- ordered In0.6Ga0.4As0.8Sb0.2(100) surface in Imm2, no. 44, slab thickness = 4.2 Å: PBE+D3(BJ) (remark: doubtful: it includes the strain energy of another functional's geometry) surface energy per unit area 0.56 J/m2
- Al2GaAs3(100) surface in I-4m2, no. 119, slab thickness = 4.0 Å: HSE06 calculated VBM–CBM gap 2.50 eV
- rock salt magnesium sulfide, neutral S interstitial, magnesium-rich, 32 atoms/cell: optB88-vdW (remark: doubtful: it includes the strain energy of another functional's geometry) defect formation energy 5.89 eV
- VHfTaSe6 in R3, no. 146: PBE+D3(BJ) lattice parameter along the a axis 6.101 angstrom, length of lattice vector c 18.07 angstrom, D_calc 7.560 g/cm³, average nearest-neighbor distance 2.561 angstrom, average spacing between adjacent layers 6.024 angstrom
- ordered Sn0.5Ge0.5 in P3m1, no. 156: GGA-PBE density of states within about 0.4 eV of the Fermi energy 0.146 states/eV per atom
- ordered MoS1.5Te0.5 in P3m1, no. 156, neutral Mo vacancy (next to 3 S and 3 Te), simulation box of 24 atoms: r²SCAN+D3(BJ) average nearest-neighbor outward relaxation at the defect site -0.045 angstrom, greatest distance moved by any host atom 0.175 angstrom
- ordered Mg0.8Zn0.2O in C2/m, no. 12: GGA-PBEsol K0 166 GPa
- Ga3NAs2 in P3m1, no. 156: GGA-PBE density of states within about 0.2 eV of the Fermi energy 0.105 states/eV per atom
- GaAlO3 in R3m, sheet, 2 layers: SevenNet-0+D3(BJ) (machine-learned potential) energy of cleavage 1.05 J/m2
- RuPdSi4 in R-3m, no. 166, neutral Si-on-Ru antisite, 24-atom cell, chemical potentials of the pure elements: GGA-PBE defect formation energy 1.83 eV
- ordered WSi1.5Ge0.5 in Amm2, no. 38, neutral Ge vacancy, 36-atom cell, chemical potentials of the pure elements: LAK (remark: doubtful: it includes the strain energy of another functional's geometry) defect formation energy 1.69 eV
- Li2BaSi in Pmmn, no. 59: GGA-PBE lattice parameter along the a axis 4.667 angstrom, lattice parameter b 6.679 angstrom, length of lattice vector c 6.390 angstrom; vs experiment: a = 4.74, b = 6.75, c = 6.25 Å (diffraction, on the paper's own axes)
- Al2Se3 in Cc, (010) surface, 13.4 Å film: r²SCAN VBM depth below vacuum 6.31 eV
- Pb3Ti2SnO9 in Cmm2, no. 35, neutral Pb vacancy (site 1 of 2), 30-atom cell, chemical potentials of the pure elements: r²SCAN (remark: doubtful: it includes the strain energy of another functional's geometry) defect formation energy 4.84 eV
- CrPI in R3m, no. 160: rev-vdW-DF2 net magnetic moment μ 0.67 μ_B/atom
- HfTaNb2N4(11-20) surface in P3m1, no. 156, slab thickness = 7.5 Å: GGA-PBEsol E_vac − EF 3.62 eV
- Sb3GaSe4Te2 in Cm, no. 8, isolated sheet, 1-layer: rev-vdW-DF2 (remark: doubtful) VBM depth below vacuum 5.06 eV
- Hf3S4Se2 in Cm, sheet, 1 layer: vdW-DF-cx (remark: doubtful) VBM depth below vacuum 5.97 eV
- MgTaNbO6(001) surface in P-42_1m, no. 113, slab thickness = 9.2 Å: HSE06 E_vac − E_CBM 5.46 eV
- MgIn2Se4 in R-3m: vdW-DF-cx cell volume per atom 27.7 Å3/atom
- NiAs-type SnCu in P63/mmc: GGA-PBE ΔHf -0.03 eV atom⁻¹
- InAlO3 in R32, no. 155, substitutional N impurity at the O site (4-fold site), 16.7% N-doped: GGA-PBE cell spin magnetic moment 1 μ_B
- YTaC2(10-10) surface in R-3m, no. 166, slab thickness = 5.6 Å: LDA average nearest-neighbor distance 2.089 angstrom, separation of the film's two opposite outermost atomic planes 4.656 angstrom, smallest interatomic separation 1.937 angstrom
- MnNbC2 in P63/mmc: MACE-MPA-0 (machine-learned potential) K0 296 GPa